Simulation summary

1. BrCuI (P4̄m2, No. 115), sulfur substitutional on bromine, site fraction 1/8: PBE+D3(BJ) lattice parameter along the a axis 3.803 Å, unit cell dimension c 11.50 Å, average distance from the dopant site to its 2 nearest neighbors 2.159 Å, relative change in volume per atom -2.470 %
2. L12 Co₃Ta: GGA-PBEsol lattice parameter along the a axis 3.589 Å, crystal density 12.85 g/cc, mean nearest-neighbor separation 2.538 Å, shortest interatomic distance d_min 2.538 Å [expt.: a = 3.67 Å (diffraction), density = 12.25 g/cm³ (α, Cu3Au type, X-ray density, metastable phase, X-ray diffraction)]